Simulation summary

Within HSE06+D3, sodium octaborate (P2₁/c) is found to have a formation energy per atom of -2.52 eV per atom. Experiment gives it a formation enthalpy of -5902.8 kJ/mol (298 K).
AlB2-type YB2 (P6/mmm) was studied in LAK, where its formation energy per atom equals -0.56 eV per atom.
Within RPBE, AuGa₂ (Fm3̄m) is found to have a V/N of 20.6 Å³ per atom. Experimentally, it has a volume of 18.57 Å³/atom (diffraction).
Na3As-type trisodium antimonide was studied in SCAN, where its lattice parameter along the a axis equals 5.308 Å and its c-axis length equals 9.437 Å. Experimentally, it has a = 5.355, c = 9.496 Å (Na3As type).